First-principles data

LaYAl₂O₆ (I4̄2m), biaxially strained by +0.8% in the (001) plane by PET-OMat-S (machine-learned potential) -> volume 10.8 Å³ per atom
SnGe₃Si₂N₈ (Pm), biaxially strained by -0.8% in the (001) plane by CHGNet 0.3.0 (machine-learned potential) -> volume 12.7 Å³ per atom
Ag₂GaAlTe₄ (I4̄) by LDA -> electron band mass 0.07 m₀
Y3Pd4 (R-3) by r2SCAN -> density of states N(E) averaged over approximately EF ± 0.4 eV 0.483 states/eV per atom
β-MnO2 (P42/mnm), -0.5% biaxial strain in the (100) plane by PBE -> net spin moment 0.00 μB/atom
TaIrCoAl (P4mm) by SevenNet-0 (machine-learned potential) -> elastic stiffness constant C44 56.03 GPa, Poisson's ratio from the Hill-averaged bulk and shear moduli 0.431, polycrystalline P-wave velocity 5.018 km s⁻¹, aggregate shear-wave velocity VS 1.750 km s⁻¹, Debye temperature derived from elastic moduli 247.3 K
Cs2PbSnI6 (P4/mmm) by PBE -> formation energy per atom -1.11 eV per atom
Hg4SSe3 (P3m1), +2.4% biaxial strain in the (0001) plane by r2SCAN -> strain along the (0001) plane normal -2.060 %
GeSb2Se4, sheet by PBEsol (remark: doubtful) -> conduction band minimum below the vacuum level 5.52 eV
TiNbC₂ (R3̄m) by r2SCAN -> density of states N(E) averaged over approximately EF ± 0.2 eV 0.302 states/eV per atom, average Fermi velocity 6.491 10⁵ m/s
HfRhGe (P6̄2m), biaxially strained by +2% in the (0001) plane, cell otherwise fixed by SevenNet-0 (machine-learned potential) -> strain energy Es 15.63 meV atom⁻¹, direction-averaged in-plane stress σip (positive for tension) 7.128 GPa
zinc-blende SiC by r2SCAN (remark: doubtful: it includes the strain energy of another functional's geometry) -> energy relative to the R3m phase 0.15 meV atom⁻¹
isoferroplatinum (FePt₃) by optB88-vdW (remark: not the ground state) -> net spin moment 1.04 μB/atom [observed: FePt3 (disordered fcc, Fm-3m): saturation moment per atom 1 μB (disordered by cold working, low temperature)]
Rb₂CdSeSO₆ (R3̄m) by PBE -> electron band mass 0.63 m₀
NbTiGa₆ (C2/m) by PBEsol -> volume 15.4 Å³ per atom
SnCuO₂, free-standing 2D crystal, uniaxial strain of +4.5% in the sheet plane, transverse to the shortest primitive vector, no Poisson relaxation by SevenNet-l3i5 (machine-learned potential) -> strain energy Es 13.55 meV atom⁻¹, uniaxial membrane stress (negative in compression) 2.498 N/m
HfTi₂N₃ (C2/m), biaxially strained by -3% in the (001) plane by PBEsol -> density of states N(E) averaged over approximately EF ± 0.4 eV 0.360 states/eV per atom, strain energy Es 34.22 meV atom⁻¹, direction-averaged in-plane stress σip (positive for tension) -18.82 GPa
Ni₂TiO₅ (C2/c) by PBE+U -> a-axis lattice constant 9.807 Å, b 5.022 Å, lattice constant c 7.216 Å, lattice parameter β (conventional cell) 111.6 °
CaGa₅ (F4̄3m), P = 1 GPa by PBE -> calculated electronic band gap 0.00 eV
InGa2AlO6 (R3), -2% uniaxial strain along [0001] by PBEsol -> calculated electronic band gap 2.43 eV
Ruddlesden-Popper K₃Ni₂F₇ by r2SCAN -> net spin moment 0.00 μB/atom
rock-salt MgO, uniaxial [110] strain of +1.5% by PW91 -> directionally averaged hole effective mass (harmonic mean) 0.850 m₀, strain energy Es 2.005 meV atom⁻¹, uniaxial stress σ (positive in tension) 4.299 GPa
PbCdTe₂ (Cm) by LDA (remark: doubtful) -> formation energy per atom -0.18 eV per atom
beta-NaFeO2-type MgSiN₂ by PBEsol -> a-axis lattice constant 5.277 Å, b 6.470 Å, lattice constant c 4.994 Å, volumetric mass density 3.132 g cm⁻³, mean NN distance 1.827 Å, shortest N–X distance (X in the first shell) 1.738 Å [observed: a = 5.271, b = 6.469, c = 4.984 Å (10 K, time-of-flight neutron powder diffraction, on the paper's own axes), density 3.12 g/cm³ (X-ray density, X-ray powder diffraction)]
Cd₂Hg₂ZnTe₅ (R3m), biaxially strained by +1.5% in the (0001) plane by PBEsol -> strain energy Es 3.386 meV atom⁻¹, direction-averaged in-plane stress σip (positive for tension) 1.023 GPa
Al8Se5S3 (P3m1) by PET-OMat-S+D3(BJ) (machine-learned potential) -> incompressibility 31 GPa
HfTiO₄ (C2/m), uniaxial [010] strain of -3% by PBEsol -> a-axis lattice constant 11.05 Å, b 3.800 Å, lattice constant c 7.710 Å, volumetric mass density 6.394 g cm⁻³, mean NN distance 1.944 Å, shortest Ti–X distance (X in the first shell) 1.899 Å [observed: unstrained HfTiO4 (Pbcn): density 7.21 g/cm³]
ZnGa₂Se₄ (Ama2) by PBEsol -> volume 23.5 Å³ per atom
CuCr₂S₂Te₂ (Cm), biaxially strained by -2.25% in the (100) plane by PBEsol -> volume 19.2 Å³ per atom
Ta₃Al₅ (Pmmm) by PBE -> volume 16.4 Å³ per atom
2H-GaP, -2.4% strain along the [0001] axis, no transverse cell relaxation by PBEsol (remark: doubtful) -> orientationally averaged electronic relative permittivity εr,∞ 10.26 [observed: unstrained GaP (F-43m): electronic permittivity 9.11]
In₂GaAlP₄ (P4̄m2), biaxially strained by -1% in the (001) plane by r2SCAN -> a-axis lattice constant 3.967 Å, lattice constant c 11.52 Å, volumetric mass density 4.124 g cm⁻³, mean NN distance 2.416 Å, shortest P–X distance (X in the first shell) 2.377 Å, longest P bond length in the first coordination shell 2.529 Å